hybrid DFT (HSE06) gives Sr₂SnTe₃ (P-3m1, #164) a volume per atom of 36.0 Å^3/atom.
hybrid DFT (HSE06) gives BaSnO₃ (R-3, #148) (P = 10 GPa) a volume per atom of 14.8 Å^3/atom. Measurements on BaSnO3 (Pm-3m) at ambient pressure find a volume of 13.87 Å³/atom (diffraction).